Calculated properties

NaLa5Mg4W4O24 [Cm] by r2SCAN+rVV10 -> atomic volume 12.6 Å3/atom
Ti6CN [P-31c] by r2SCAN -> formation enthalpy -0.78 eV per atom
Na2Au3Ge [R-3m] by r2SCAN -> mass per unit volume 10.01 g/cm³, energy above the lowest-energy combination of other phases 39 meV/atom, atomization energy per atom 3.03 eV per atom, electronic density of states at the Fermi level N(EF) 0.25 per eV per atom
molybdenite (molybdenum(IV) sulfide) [P6_3/mmc] by PBEsol, with HSE06's band energies -> momentum relaxation time τm for holes 130 fs, mobility of holes in the c direction for tetragonal, trigonal or hexagonal symmetry 180 cm²/(V s), full-matrix-element hole mobility along the axis where it is largest 360 cm²/(V s), thermopower magnitude at a hole density of 10¹⁸ cm⁻³ from the same model 410 μV/K, hole DOS effective mass from the HSE06 band structure 0.72 m_0, in-plane (basal) mobility of electrons in a uniaxial crystal 300 cm²/(V s)
AlSiCN [P3m1] by r2SCAN -> total magnetic moment per atom 0.00 μB per atom
Li8TiO6 [P6_3cm] by r2SCAN -> κL along the highest-κ direction at 300 K (r2SCAN, BTE) 6.33 W m-1 K-1
Sr2Al2Si3 [C2/m] by r2SCAN -> shear modulus 33 GPa, Young's modulus 83 GPa
PrGeSi [Imma] by r2SCAN -> formation enthalpy -0.65 eV per atom
Cr5B3 [I4/mcm], wavelength: 430, thickness: 10 by r2SCAN, from the optical spectrum -> free-carrier plasma frequency ωp 4.58 eV
antiperovskite Y3AlC by r2SCAN+rVV10 -> total magnetic moment per atom 0.00 μB per atom
Sc6N5 [C2/m] by r2SCAN -> formation enthalpy -2.00 eV per atom
LaZrIr [P4/nmm] by PBEsol -> B0 102 GPa
BaRhSn4 [Cmcm] by Eliashberg theory (on r2SCAN's linear response, with PBEsol's spin-orbit correction) -> electron–phonon coupling constant times mean square phonon energy 68.1 meV², logarithmic average phonon frequency ω_log in r2SCAN, including any spin-orbit correction 8.1 meV
Ca10(PO4)6S [P-3] by r2SCAN -> formation enthalpy -3.12 eV per atom
Pr2SiO4(CN2) [P-1] by BSE on r2SCAN -> O K-edge linear dichroism 2.95 Mb, energy of the first O K-edge peak below the conduction band minimum (BSE) -0.5 eV
Sc5Pt2Sb [I4/mcm] by r2SCAN -> hyperbolic bandwidth 0.00 eV, C* (CIE L*C*h) 10, L* 71, a* value 9, CIELAB b* 5, plasma energy (minimum over polarisation directions) 1.57 eV
L10 CrPt [P4/mmm], pH: 7 by a Pourbaix diagram (r2SCAN, with tabulated energies of ions and oxides) -> ΔG_pbx (pH 7, 1.23 V) 3.14 eV per atom, fraction of non-O, non-H atoms dissolved or released as gas at pH 7 and 1.23 V 50 %, volume of O-bearing solid corrosion products normalized to the volume of material consumed (pH 7, 1.23 V) 1.1
rock-salt HfC [Fm-3m] by r2SCAN+rVV10 -> shear modulus 198 GPa, Young's modulus 470 GPa [experiment: shear modulus = 195 GPa (B1 NaCl, 298 K), Young's modulus = 460 GPa]
ZnIn2SnO6 [R3] by Boltzmann equation in the hybrid HSE06 -> ratio of coherences' conductivity κC to total lattice thermal conductivity at 300 K (Boltzmann equation, HSE06) 5.16 %, κ_lat anisotropy (most conductive over least conductive direction) at T = 300 K in HSE06 1.09, smallest eigenvalue of the HSE06 κl tensor at 300 K 5.94 W m-1 K-1, mode-averaged phonon linewidth normalized by frequency at 300 K with the HSE06 hybrid functional 2.2 %, average lattice thermal conductivity at 300 K from the Boltzmann transport equation (HSE06) 6.31 W m-1 K-1
Sc3HfN4 [Cmmm] by PBEsol -> electrical resistivity at 300 K 9.7 μΩ cm
MgHgTeSe [R3m], (01-18) surface plane by r2SCAN+rVV10 -> γ_surf 0.35 J/m2
NaZn2InTe4 [I-42m], temperature: 300, mass of: Na, mass: 6.9 by Boltzmann equation in r2SCAN+rVV10, with Na's mass set to 6.9 -> wave-like tunneling fraction of the lattice thermal conductivity at 300 K from the Boltzmann transport equation in r2SCAN with the mass of one element altered 4.62 %, four-phonon contribution to the total scattering rate of heat-carrying phonons at 300 K with one element's mass modified (BTE, r2SCAN) 22.2 %, mean free path above which phonons carry half of the heat at 300 K (Boltzmann transport equation, r²SCAN, altered mass for one element) 17.2 nm, κph,a (300 K, r2SCAN BTE, modified mass for one atomic species) 1.85 W m-1 K-1, b-axis lattice thermal conductivity at 300 K (BTE, r2SCAN) with the atomic mass of one element changed 1.85 W m-1 K-1, phonon thermal conductivity in the c direction at 300 K from the BTE with r2SCAN force constants and one element assigned a different mass 1.42 W m-1 K-1
KNd2NbO6 [P2_1/c] by r2SCAN -> atomic volume 15.4 Å3/atom
aragonite-type lead(II) carbonate by AMSET without the carriers' screening of phonons (r2SCAN's bands fitted to HSE06's, with spin-orbit coupling) -> n-type carrier mobility at 600 K computed with AMSET 3 cm²/(V s), AMSET power factor at 600 K and optimal electron doping 1.0 μW/(cm K²), AMSET thermopower at n = 10¹⁹ cm⁻³ and T = 600 K -335 μV/K, zT_max (n-type, 600 K, assumed κ_lat) 0.05, AMSET electron mobility along the second-best axis at 600 K 3 cm²/(V s), polar optical phonon scattering rate of electrons in the pure crystal at 600 K 737.1 per ps